When intermetallic Hf2Ti3Mn (space group R-3m, rhombohedral) is calculated with SCAN, the volume is 17.0 Å³ per atom.
We ran HISS on A15 Ti3Ir and found that its volume is 15.4 Å³ per atom. Measurements on it find a volume of 15.64 Å³/atom (diffraction).
We ran r2SCAN+D4 on orthorhombic InS and found that its volume is 24.0 Å³ per atom. When InS (Pnnm) is measured, the volume is 23.29 Å³/atom (diffraction).
When diamond (C) ([110] axis strained uniaxially by -1.5%) is calculated with DFT-PBEsol, the volume is 5.5 Å³ per atom. As measured, unstrained C (Fd-3m) has a volume of 5.67 Å³/atom (303 K, diffraction).
We ran SevenNet-0 (machine-learned potential) on H4FeO2Br2 (space group C2/m, monoclinic) (remark: doubtful: it relaxed to a cell whose proportions differ from the given one's by over 8%) and found that its volume is 15.7 Å³ per atom.
We ran PBEsol+D3(BJ) on Li2TlGaTe4 (lithium thallium gallium telluride) (space group I-4, tetragonal) ([001] axis strained uniaxially by +2%) and found that its volume is 29.9 Å³ per atom.
When intermetallic CoZn2Al6 (space group P-62m, hexagonal) is calculated with DFT-r2SCAN, the volume is 14.7 Å³ per atom.
When Sn2Pb3Si3 (space group Amm2) is calculated with r2SCAN+SOC, the volume is 31.0 Å³ per atom.
When BiSbSTeSe (space group Cm, monoclinic) (ε_biax = +1% in the (100) plane) is calculated with PET-OMat-S+D3(BJ) (machine-learned potential), the volume is 28.6 Å³ per atom.
We ran DFT-r2SCAN on ordered SrGaAlTe2.5S1.5 (space group P1, triclinic) and found that its volume is 30.3 Å³ per atom.
When Sc3InN4 (space group I4/mmm) is calculated with DFT-HSE06, the volume is 11.6 Å³ per atom.
We ran DFT-PBEsol on intermetallic Ta5W2 (space group R-3m, rhombohedral) and found that its volume is 17.0 Å³ per atom.
We ran DFT-HSE06 on intermetallic ZnCd2 (space group Fm-3m, cubic) and found that its volume is 22.2 Å³ per atom.
When intermetallic NiPdGaAl (space group F-43m, cubic) is calculated with SevenNet-l3i5 (machine-learned potential), the volume is 13.6 Å³ per atom.
We ran MACE-MPA-0+D3(BJ) (machine-learned potential) on Sc2GaN3 (scandium gallium nitride) (space group I4/mmm, tetragonal) (ε_biax = -1% in the (001) plane) and found that its volume is 10.6 Å³ per atom.
When D022 VNi3 is calculated with rev-vdW-DF2, the volume is 11.0 Å³ per atom. Experiment gives it a volume of 11.14 Å³/atom (diffraction).
We ran MACE-MPA-0 (machine-learned potential) on intermetallic SrMgTaPt2 (space group I-4m2, tetragonal) and found that its volume is 22.0 Å³ per atom.
When RbKNaP (rubidium potassium sodium phosphide) (space group P6_3mc, hexagonal) is calculated with HISS, the volume is 32.1 Å³ per atom.
When Ti6GeSi2 (space group P-62m, hexagonal) is calculated with DFT (LDA), the volume is 15.1 Å³ per atom.
When Ag3AsS2Te2 (space group C2, monoclinic) is calculated with DFT-PBEsol, the volume is 24.2 Å³ per atom.
When Zr2GaC (zirconium gallium carbide) (space group R3m, rhombohedral) is calculated with DFT-HSE06, the volume is 16.9 Å³ per atom.
When intermetallic MgRhZn (space group Imma, orthorhombic) is calculated with DFT-PBEsol, the volume is 15.4 Å³ per atom.
When SnGe7Si4 (space group P1) (-0.8% biaxial strain in the (001) plane) is calculated with DFT-PBEsol, the volume is 22.3 Å³ per atom.
When wurtzite BeSe (ε_biax = -1.5% in the (11-20) plane) is calculated with DFT-r2SCAN, the volume is 16.9 Å³ per atom.